Calculated properties

Crystal & Symmetry & System & Functional & Remark & Result & expt. \\
\hline
rhombohedral Hg7Se3Te4 & R3m, no. 160 & - & PET-MAD-S 1.6 (machine-learned potential) & - & second-order elastic constant C44 9.99 GPa; Poisson's ratio from the Hill-averaged bulk and shear moduli 0.372; longitudinal sound velocity vl (polycrystalline) 2.699 km s⁻¹; S-wave velocity of the polycrystalline material 1.219 km s⁻¹; Debye temperature from elastic constants 127.6 K & - \\
monoclinic AlInGaBSb4 & Pm, no. 6 & - & r2SCAN meta-GGA & - & density ρ 5.353 g/cm3; mean NN distance 2.510 Å; a-axis length 6.121 Å; b lattice parameter 4.230 Å; unit cell dimension c 8.500 Å; interaxial angle β in the conventional cell 90.04 degrees & - \\
orthorhombic Mo3AlGa2Sb3 & Fmm2, no. 42 & biaxially strained by -2.4% in the (100) plane & r2SCAN meta-GGA & - & lowest zone-center optical phonon frequency (negative if imaginary) 108.3 cm⁻¹ & - \\
triclinic ordered SnS1.5Se0.5 & P-1, no. 2 & biaxially strained by +0.8% in the (100) plane & PBE0 & - & calculated energy band gap 2.24 eV & - \\
tetragonal Mg2Nb2Zr & I4/mmm, no. 139 & - & r2SCAN meta-GGA & - & formation energy 0.16 eV per atom & - \\
tetragonal RbNa2SbO4 & I-42m, no. 121 & - & DFT-LDA & - & volume per atom 16.0 Å³/atom & - \\
cubic potassium tantalum oxide & Pm-3m, no. 221 & +2% axial strain in the [111] direction & v2-sregTM & - & calculated min. direct gap 2.843 eV & unstrained KTaO3 (Pm-3m): smallest direct gap 4.15 eV (295 K, spectroscopic ellipsometry) \\
MnCu2Sb & Fm-3m & - & PBEsol+SOC & - & DOS within ~0.2 eV of EF 0.450 states/eV per atom; highest spin magnetic moment among all atomic sites 3.640 Bohr magnetons; maximum on-site orbital magnetic moment (absolute value) 0.026 Bohr magnetons & - \\
orthorhombic HfTiC & Fmmm, no. 69 & in the unit cell of HfMoC & HSE06 hybrid DFT & - & DOS within ~0.2 eV of EF 0.387 states/eV per atom & - \\
SrYAu2Zn2 & P-3m1 & - & PET-OMat-S (machine-learned potential) & - & formation energy -0.66 eV per atom & - \\
monoclinic AgHfPO5 & C2/c, no. 15 & - & r2SCAN meta-GGA & - & formation energy -2.54 eV per atom & - \\
orthorhombic Ru3Ni & Pmm2, no. 25 & - & r2SCAN+rVV10 & - & volume per atom 12.7 Å³/atom & - \\
FePt3 & I4/mmm & - & DFT (PBEsol) & - & formation energy -0.15 eV per atom & FePt3 (Pm-3m): formation enthalpy -82.6 kJ/mol (give or take 0.024) \\
cubic Be4Se3O & P-43m, no. 215 & - & DFT (PBEsol) & - & hole conductivity effective mass (directional harmonic mean) 0.459 m₀; Voigt–Reuss–Hill shear modulus 66.12 GPa; Hill Young's modulus EH 161.9 GPa; second-order elastic constant C11 161.2 GPa; second-order elastic constant C12 66.10 GPa & - \\
B1 cadmium(II) selenide & - & pressure: 1 GPa & r2SCAN meta-GGA & - & volume per atom 22.7 Å³/atom & CdSe (P63mc) at ambient pressure: volume 28.05 Å³/atom (diffraction) \\
orthorhombic La2Pt2Zn & Immm, no. 71 & - & SevenNet-0 (machine-learned potential) & doubtful: it relaxed to a cell whose proportions differ from the given one's by over 8%; without LO-TO splitting & maximum zone-center phonon frequency (no LO-TO splitting) 134 cm⁻¹ & - \\
trigonal Rh2In3 & P-3m1, no. 164 & -1.6% axial strain in the [0001] direction & HISS & - & volume per atom 18.7 Å³/atom & - \\
Mg2Pb4S3Se3 & Cm & - & HISS & - & calculated min. direct gap 1.400 eV; hole conductivity effective mass (directional harmonic mean) 0.411 m₀ & - \\
BaAu2Sn2 & I4/mmm & - & SOGGA & - & DOS within ~0.2 eV of EF 0.439 states/eV per atom & - \\
cubic Laves phase TaCr2 & - & -1% axial strain in the [111] direction & r2SCAN meta-GGA & - & DOS within ~0.2 eV of EF 0.854 states/eV per atom; elastic strain energy 1.097 meV per atom; uniaxial stress (tension positive) -2.560 GPa & - \\
orthorhombic ruthenium metal & Cmcm, no. 63 & - & vdW-DF-C09 & - & calculated energy band gap 0.00 eV & Ru (phase not stated): band gap 0 eV (a metal, no gap) \\
tetragonal Co2CrS4 & P-42m, no. 111 & - & rVV10 & - & DOS within ~0.2 eV of EF 0.770 states/eV per atom; DOS spin polarization near EF 52.09 %; highest spin magnetic moment among all atomic sites 0.750 Bohr magnetons & - \\
monoclinic Ca2AlSn3Ge4 & Cm, no. 8 & - & r2SCAN meta-GGA & - & DOS within ~0.4 eV of EF 0.199 states/eV per atom; maximum phonon frequency at Γ (simulation cell) 249.3 cm⁻¹ & - \\
wurtzite MgSe & P63mc & - & DFT (PBEsol) & - & calculated min. direct gap 2.517 eV & MgSe (zincblende, F-43m): band gap 4.0 eV \\
monoclinic Ag2ZnSiSTe3 & Cm, no. 8 & - & TM & - & hole conductivity effective mass (directional harmonic mean) 0.510 m₀ & - \\
orthorhombic Sc2Se2Te & Immm, no. 71 & pressure: 4 GPa & DFT (PBEsol) & - & calculated energy band gap 0.00 eV & - \\
L12 Pt3Pb & - & - & r2SCAN meta-GGA & - & lowest zone-center optical phonon frequency (negative if imaginary) 79.39 cm⁻¹ & - \\
cubic Au4InPd7 & P-43m, no. 215 & - & rSCAN & - & DOS within ~0.4 eV of EF 1.095 states/eV per atom & - \\
cubic NbIrPb & F-43m, no. 216 & - & r2SCAN meta-GGA & without LO-TO splitting & maximum zone-center phonon frequency (no LO-TO splitting) 179 cm⁻¹ & - \\
cubic MgNi4Sb & F-43m, no. 216 & - & DFT-LDA & - & DOS within ~0.2 eV of EF 0.858 states/eV per atom & - \\
rhombohedral W3PN2 & R32, no. 155 & - & PET-OMAD-S (machine-learned potential) & - & formation energy -0.13 eV per atom & - \\
tetragonal CaHfN2 & I41/amd, no. 141 & - & DFT (PBEsol) & - & formation energy -1.60 eV per atom & - \\